DFT-PBEsol predicts that V₂C (P3̄m1) has a basal-plane resistivity due to electron-phonon scattering at 300 K of 28.96 μΩ cm, an e-ph resistivity at 300 K (I ∥ c) of 26.43 μΩ cm, an EPC constant λ of 0.159 and an electronic mean free path ℓ at 300 K of 9.407 nm.

DFT (r2SCAN) gives AlCu (P6₃/mmc) a basal-plane resistivity due to electron-phonon scattering at 300 K of 8.450 μΩ cm, an e-ph resistivity at 300 K (I ∥ c) of 6.810 μΩ cm, an EPC constant λ of 0.263 and an electronic mean free path ℓ at 300 K of 19.36 nm. Experimentally, AlCu (C2/m) has a resistivity of 11.4 μΩ cm.

DFT (r2SCAN) predicts that γ-VH₂ (biaxial ε∥ = -1.5%, (001) plane) has a basal-plane resistivity due to electron-phonon scattering at 300 K of 14.64 μΩ cm, an e-ph resistivity at 300 K (I ∥ c) of 12.34 μΩ cm, an EPC constant λ of 0.355 and an electronic mean free path ℓ at 300 K of 5.201 nm.

DFT-PBEsol predicts that ZrTa₂C₃ (I4/mmm) has a basal-plane resistivity due to electron-phonon scattering at 300 K of 20.88 μΩ cm, an e-ph resistivity at 300 K (I ∥ c) of 16.14 μΩ cm, an EPC constant λ of 0.685 and an electronic mean free path ℓ at 300 K of 5.023 nm.

DFT-PBEsol gives WHfC₂ (P6̄m2) a basal-plane resistivity due to electron-phonon scattering at 300 K of 46.97 μΩ cm, an e-ph resistivity at 300 K (I ∥ c) of 114.7 μΩ cm, an EPC constant λ of 1.120 and an electronic mean free path ℓ at 300 K of 1.876 nm.

DFT-PBEsol predicts that Ti₂AlN MAX phase has a basal-plane resistivity due to electron-phonon scattering at 300 K of 16.56 μΩ cm, an e-ph resistivity at 300 K (I ∥ c) of 22.43 μΩ cm, an EPC constant λ of 0.266 and an electronic mean free path ℓ at 300 K of 8.686 nm. In the lab, Ti2AlN (P63/mmc) shows a resistivity of 39 μΩ cm (295 K) and a resistivity of 25 μΩ cm (ceramic).

DFT-PBEsol predicts that HfTiCN (P4/mmm) (in the HfZrCN lattice) has a basal-plane resistivity due to electron-phonon scattering at 300 K of 30.57 μΩ cm, an e-ph resistivity at 300 K (I ∥ c) of 28.12 μΩ cm, an EPC constant λ of 0.730 and an electronic mean free path ℓ at 300 K of 4.005 nm.

DFT-PBEsol predicts that MoRu₅ (P6̄m2) has a basal-plane resistivity due to electron-phonon scattering at 300 K of 11.57 μΩ cm, an e-ph resistivity at 300 K (I ∥ c) of 14.97 μΩ cm, an EPC constant λ of 0.600 and an electronic mean free path ℓ at 300 K of 5.619 nm.

DFT (r2SCAN) gives HfMoSi₄ (P4/mmm) a basal-plane resistivity due to electron-phonon scattering at 300 K of 15.44 μΩ cm, an e-ph resistivity at 300 K (I ∥ c) of 31.64 μΩ cm, an EPC constant λ of 0.404 and an electronic mean free path ℓ at 300 K of 10.06 nm.

DFT (r2SCAN) predicts that AgAu (P3m1) has a basal-plane resistivity due to electron-phonon scattering at 300 K of 2.547 μΩ cm, an e-ph resistivity at 300 K (I ∥ c) of 4.381 μΩ cm, an EPC constant λ of 0.203 and an electronic mean free path ℓ at 300 K of 32.02 nm.

DFT-PBEsol gives ZrVB₂ (P4/mmm) (in the ZrVC₂ lattice) a basal-plane resistivity due to electron-phonon scattering at 300 K of 6.663 μΩ cm, an e-ph resistivity at 300 K (I ∥ c) of 6.257 μΩ cm, an EPC constant λ of 0.284 and an electronic mean free path ℓ at 300 K of 14.53 nm.

DFT (r2SCAN) predicts that phi-AgIn2 (I4/mcm) has a basal-plane resistivity due to electron-phonon scattering at 300 K of 13.16 μΩ cm, an e-ph resistivity at 300 K (I ∥ c) of 15.60 μΩ cm, an EPC constant λ of 0.830 and an electronic mean free path ℓ at 300 K of 7.503 nm.

DFT-PBEsol predicts that RuO2 (P42/mnm) (at 3 GPa) has a basal-plane resistivity due to electron-phonon scattering at 300 K of 37.81 μΩ cm, an e-ph resistivity at 300 K (I ∥ c) of 39.52 μΩ cm, an EPC constant λ of 0.897 and an electronic mean free path ℓ at 300 K of 4.405 nm. Experiment gives RuO2 (P42/mnm) at ambient pressure a resistivity of 35 μΩ cm and a resistivity of 36 μΩ cm (along c, 295 K, AC four-probe).

DFT-PBEsol predicts that ordered Zr₀.₅Ti₀.₅N (P4/nmm) (2/2 superlattice) has a basal-plane resistivity due to electron-phonon scattering at 300 K of 27.49 μΩ cm, an e-ph resistivity at 300 K (I ∥ c) of 22.63 μΩ cm, an EPC constant λ of 1.078 and an electronic mean free path ℓ at 300 K of 3.226 nm.

DFT-PBEsol gives NbSiAs (P4/nmm) (remark: doubtful) a basal-plane resistivity due to electron-phonon scattering at 300 K of 36.08 μΩ cm, an e-ph resistivity at 300 K (I ∥ c) of 49.89 μΩ cm, an EPC constant λ of 0.163 and an electronic mean free path ℓ at 300 K of 14.43 nm. In experiments on NbSiAs (P4/nmm), the resistivity is 410 μΩ cm (300 K).

DFT (r2SCAN) predicts that HfWC (P3m1) (remark: doubtful) has a basal-plane resistivity due to electron-phonon scattering at 300 K of 89.78 μΩ cm, an e-ph resistivity at 300 K (I ∥ c) of 91.45 μΩ cm, an EPC constant λ of 0.203 and an electronic mean free path ℓ at 300 K of 6.770 nm.